First-principles data

HSE run on InAlSe2 (R-3m) finished: theoretical VBM–CBM gap = 0.00 eV
r²SCAN run on IrSn2 (Fm-3m), -0.75% (110) biaxial strain finished: N(E) within ~0.2 eV of EF = 0.398 states/eV per atom, average Fermi velocity = 8.054 10⁵ m/s, E(ε) − E(0) = 0.881 meV atom⁻¹, average in-plane normal stress (+ tensile, − compressive) = -1.032 GPa
GGA-PBEsol run on GdNiSn4Ge2 (R-3m) finished: formation energy = -0.25 eV atom⁻¹
OFR2 run on HfVSn2S8 (P3m1), spins ferromagnetic finished: magnetic moment per atom = 0.08 μB/atom
GGA-PBEsol run on C40 VSi2 (P6222), -0.5% biaxial strain in the (11-20) plane finished: N(E) within ~0.2 eV of EF = 0.580 states/eV per atom, E(ε) − E(0) = 0.933 meV atom⁻¹, average in-plane normal stress (+ tensile, − compressive) = -2.488 GPa
PET-OMat-S (machine-learned potential) run on PdAg2Sn4 (R-3m) finished: lowest zone-centre optic mode frequency (negative when imaginary) = 24.78 cm⁻¹
rev-vdW-DF2 run on BiGaO3 (P4mm) finished: formation energy = -1.70 eV atom⁻¹
PBE0 run on BaSr2CaS4 (Cmmm), -1% biaxial strain in the (001) plane finished: theoretical VBM–CBM gap = 3.92 eV
GGA-PBEsol run on Ni2Cu4Al (R3m), -0.8% biaxial strain in the (0001) plane finished: lattice strain perpendicular to the (0001) planes = 0.515 %
MACE-MPA-0 (machine-learned potential) run on Co6Mn5Fe (C2/m) finished: Hill-averaged shear modulus GH = 84.18 GPa, Young's modulus (Voigt–Reuss–Hill average) = 192.0 GPa, Poisson's ratio νH in the Hill approximation = 0.140, longitudinal wave velocity of the polycrystalline aggregate = 4.837 km/s, transverse acoustic velocity vT in polycrystalline form = 3.129 km/s, θD^el = 459.5 K
PET-OMAD-S (machine-learned potential) run on InAl5As4Bi2 (P3m1) (remark: without LO-TO splitting) finished: ω_max(Γ) = 353 cm⁻¹
PET-OMat-S (machine-learned potential) run on CaScSb2 (I4/mmm), +2.4% (001) biaxial strain finished: volume per atom = 29.7 Å³/atom
r²SCAN run on Al3B4N6As (R3m), -0.8% (0001) biaxial strain finished: reflectance (589 nm) = 7.683 %, refractive index n (λ = 589 nm) = 1.735, optical extinction coefficient at a wavelength of 589 nm = 0.195, refractive index n (λ = 193 nm) = 2.867, optical extinction coefficient at a wavelength of 193 nm = 0.818
HISS+SOC run on yttrium platinum borocarbide (I4/mmm) finished: N(E) within ~0.2 eV of EF = 0.254 states/eV per atom
r²SCAN run on TiMo4 (C2/m), +1% (010) biaxial strain finished: first-shell Ti bond distance (max.) = 2.804 Å, lattice strain perpendicular to the (010) planes = -0.960 %
HSE run on Cu2CoAl4 (P4/mmm) finished: volume per atom = 13.7 Å³/atom
MACE-MPA-0 (machine-learned potential) run on V3Cr3Ge2 (R32) finished: formation energy = -0.28 eV atom⁻¹
r2SCAN+D3(BJ) run on cadmium selenide (P6_3/mmc), initially NiAs-type finished: K0 = 73 GPa; vs expt.: CdSe (wurtzite, P63mc): bulk modulus 53 GPa
LDA run on Na2BrI (P4/mmm) finished: C33 = 50.20 GPa, C44 = 8.19 GPa, Poisson's ratio νH in the Hill approximation = 0.279, longitudinal wave velocity of the polycrystalline aggregate = 3.213 km/s, transverse acoustic velocity vT in polycrystalline form = 1.779 km/s, θD^el = 194.8 K
GGA-PBEsol run on CrGa (Pm-3m), +1.6% strain applied along the [111] axis finished: N(E) within ~0.4 eV of EF = 0.895 states/eV per atom, largest local spin magnetic moment μ_spin = 2.619 μB, E(ε) − E(0) = 1.626 meV atom⁻¹, uniaxial tensile stress (negative in compression) = 2.574 GPa
r²SCAN run on discandium carbide (P-3m1), -0.75% (0001) biaxial strain finished: N(E) within ~0.2 eV of EF = 0.753 states/eV per atom, average Fermi velocity = 2.227 10⁵ m/s, E(ε) − E(0) = 1.579 meV atom⁻¹, average in-plane normal stress (+ tensile, − compressive) = -1.951 GPa
GGA-PBEsol run on LiCaLuF6 (P3), +0.8% strain applied along the [1-100] axis finished: volume per atom = 11.1 Å³/atom
DD-r2SCANH run on minrecordite (CaZnC2O6) finished: theoretical smallest direct gap = 9.355 eV
PET-OMat-S (machine-learned potential) run on Mn3FePt4 (P2/m) finished: K0 = 163 GPa